First-principles data

compound; space group; system; experimental value; theory; remark; result
GaInN2; No. 38; -; In0.5Ga0.5N (alloy, wurtzite, P63mc): band gap 1.75 eV (film, 295 K, optical absorption); DFT (r2SCAN); -; "calculated largest energy gap near the Fermi level 0.665 eV; calculated energy gap between occupied and unoccupied states 0.665 eV"
Ca5MgS6; C2/m; -; -; hybrid DFT (HSE06); -; "calculated largest energy gap near the Fermi level 3.551 eV; calculated energy gap between occupied and unoccupied states 3.551 eV"
ScY3La3Se8; No. 166; neutral La vacancy, 30-atom host supercell, chemical potentials taken from the elemental phases; -; hybrid DFT (HSE06); doubtful: it includes the strain energy of another functional's geometry; formation enthalpy 1.54 eV
Ba2NiPtGe6; Amm2; -; -; DFT-PBEsol; -; "near-Fermi-level density of states (DOS, window half-width ≈ 0.4 eV) 0.353 states/eV per atom; ΔH_mix relative to BaNiGe3 (I4mm) and BaPtGe3 (I4mm) -0.435 meV per atom"
AlAgCu2Ni; No. 6; -; -; WC; -; atomic volume 13.1 Å3/atom
Nb3Ni; Pm-3n; -; -; SOGGA; -; atomic volume 15.8 Å3/atom
IrHf4As; No. 124; Ga at the As position, substitution level 1/4; -; DFT (r2SCAN); -; "cell length a 6.499 Å; lattice constant c 5.549 Å; doped-site bond distance d_avg, averaged over the 10 nearest neighbours 2.817 Å; ΔV_atom/V_atom 0.291 %"
Ti5Se4; No. 87; (1 0 1) slab, 12.9 Å thick; -; DFT (r2SCAN); -; electron work function 3.49 eV
Sn6AuCo; No. 148; -; -; DFT (r2SCAN); -; near-Fermi-level density of states (DOS, window half-width ≈ 0.4 eV) 0.491 states/eV per atom
Ga4Cu4Sr; No. 87; -; -; PET-OMat-S (machine-learned potential); -; B_0 68 GPa
Ni2SrGe2; No. 139; (1 0 1) slab, 15.3 Å thick; -; DFT (r2SCAN); -; electron work function 4.34 eV
Ga4CoCa; No. 51; neutral Ca vacancy, simulation box of 24 atoms; -; SG4; -; near-Fermi-level density of states (DOS, window half-width ≈ 0.4 eV) 0.452 states/eV per atom
GaB4P5; No. 160; Sn at the Ga position, substitution level 1/4; -; DFT (r2SCAN); -; energy of substitution 2.77 eV
CuMo4Nb5; No. 123; (1 0 1) slab, 9.4 Å thick; -; DFT (LDA); -; near-Fermi-level density of states (DOS, window half-width ≈ 0.2 eV) 1.051 states/eV per atom
Ti5C3P2; No. 166; neutral Ti vacancy (site 1 of 3), simulation box of 40 atoms; -; hybrid DFT (HSE06); -; near-Fermi-level density of states (DOS, window half-width ≈ 0.4 eV) 0.307 states/eV per atom
SnIn2SrO6; No. 146; Ga at the Sn position, substitution level 1/4; -; hybrid DFT (HSE06); doubtful: it includes the strain energy of another functional's geometry; energy of substitution 2.40 eV